First-principles data

| compound | space group | case | functional | remark | result | experimental value |
|---|---|---|---|---|---|---|
| CoRuO₄ | Cmmm | (310)-oriented surface | r²SCAN | - | surface energy 1.42 J/m2 | - |
| 2H-TaSe₂ | P6₃/mmc | - | r²SCAN+rVV10 | - | formation energy -0.94 eV/atom | - |
| CdGaSbTe | R3m | (112̄0)-oriented surface | the study of adsorption in HSE06+D4 (starting from r²SCAN's structures) | - | adsorption energy of CO by HSE06+D4 -0.38 eV | - |
| rock-salt ZrAs | - | - | r²SCAN | - | density 6.78 g/cm³; energy above competing phases 65 meV/atom; cohesive energy 5.55 eV/atom; states at Fermi level 0.50 per eV per atom | - |
| K₃GeTe₃ | C2/m | - | r²SCAN | - | formation energy -0.97 eV/atom | - |
| Na₆Sr₁₈CdRu₅O₃₆ | P3̄ | - | r²SCAN | the magnetic order is undecided | largest atomic moment 1.52 μB; magnetisation 0.15 T; size of the spin polarisation at Fermi level 100 % | - |
| V2MoRe | Fm-3m | (210) surface | r²SCAN | - | work function 4.19 eV | - |
| CuMg₂InSe₄ | I4̄2m | (102)-oriented surface | RPBE | - | adsorption energy of H by RPBE 0.56 eV | - |
| SiSeS | P2₁/c | Hᵢ | r²SCAN+rVV10, against HSE06's band edges | - | defect's deepest level, from the nearer band edge 1.73 eV; defect's donor level, below the conduction-band bottom 1.73 eV; defect's acceptor level, above the valence-band top 1.96 eV; formation energy of interstitial H⁺ at the valence-band top 0.04 eV | - |
| SrAlSiN₃ | Cc | - | r²SCAN+rVV10 | - | shear modulus 102 GPa; Young's modulus 255 GPa | - |
| In₄As₃S | I4̄2m | (101)-oriented surface | r²SCAN+rVV10 | - | work function 4.25 eV | - |
| NbPd₂Te₃ | P2₁/m | (101̄)-oriented surface | r²SCAN | - | adsorption energy of SH by r2SCAN 0.61 eV | - |
| Mn₅Fe | P3̄m1 | (011̄2)-oriented surface, slab: large | r²SCAN | - | adsorption energy of O by r2SCAN -1.882 eV | - |
| LiScSi₂O₆ clinopyroxene | C2/c | - | r²SCAN+rVV10 | - | formation energy -3.22 eV/atom | - |
| CaPtSi | P2₁3 | (210)-oriented surface | r²SCAN | - | work function 3.91 eV | - |
| orthorhombic BaCu₂S₂ | - | - | r²SCAN+rVV10 | - | density 5.76 g/cm³; energy above competing phases -9 meV/atom; cohesive energy 4.47 eV/atom | - |
| MgCN₂ | R3̄m | - | HSE06 with spin-orbit coupling where it matters, at 300 K | - | density-of-states mass of the electrons in HSE06 2.06 mₑ | - |
| MgGa2SiN4 | I-42m | - | an optimally tuned hybrid (PBE-based) | - | tuned share of exact exchange at short range 24.6 %; spread of the Wannier function that it's tuned on 1.37 Å² | - |
| TiCo₄Ge₃ | P4/mmm | (112)-oriented surface, slab: large | r²SCAN | - | adsorption energy of O by r2SCAN -1.18 eV | - |
| Hf₄N₅ | I4/m | - | r²SCAN | - | bulk modulus 228 GPa | - |
| ZrTi2 | P6/mmm | - | r²SCAN | - | shear modulus 50 GPa; Young's modulus 128 GPa | - |
| Y₄Fe₃Al₁₆ | P4/mmm | (001)-oriented surface | r²SCAN | on the YAl side of (001), next to Al and Y | barrier to splitting gaseous N2 in r2SCAN 0.12 eV | - |
| MnP-type NiSi | Pnma | (011)-oriented surface, NSP calculation | r²SCAN | - | work function 4.79 eV | NiSi (Pnma): work function 4.7 eV |
| CO₂ | P4₂/mnm | - | r²SCAN+rVV10 | - | volume 13.5 Å³/atom | CO2 (Pa-3): volume 14.82 Å³/atom (150 K, diffraction) |
| Hf₃AlO | Cmcm | - | r²SCAN | - | formation energy -1.31 eV/atom | - |
| ordered Zr₀.₈Ti₀.₂N | C2/m | (312̄)-oriented surface | r²SCAN | - | adsorption energy of whole H2 in r2SCAN -0.14 eV | - |
| PdGe₆₄ | R3̄m | Cuᵢ | the study of a defect (r²SCAN, against HSE06's band edges) | - | defect's formation energy in mid-gap, under the growth that favours it 1.45 eV; interstitial's formation energy in mid-gap, from its element 1.45 eV | - |
| CuHg₂BS₄ | I4̄2m | - | HSE | - | calculated least direct gap 1.51 eV; calculated band gap with spin-orbit coupling 1.37 eV | - |
| La₂Si₃O₉ | P6₃/m | - | HSE | - | calculated least direct gap 6.32 eV; calculated band gap with spin-orbit coupling 6.11 eV | - |
| ZrTa2Se6 | P-31m | - | r²SCAN+D4 | - | density 7.27 g/cm³; energy above competing phases 47 meV/atom; states at Fermi level 0.45 per eV per atom | - |
| ZnInGaO₄ | P2₁/m | - | the study of doping limits (r²SCAN, against HSE06's band edges) | - | p-type doping limit above the valence-band top 1.75 eV; n-type doping limit below the conduction-band bottom -0.40 eV | - |
| UCrC₂ | Pnma | (111)-oriented surface | r²SCAN | - | surface energy 1.98 J/m2 | - |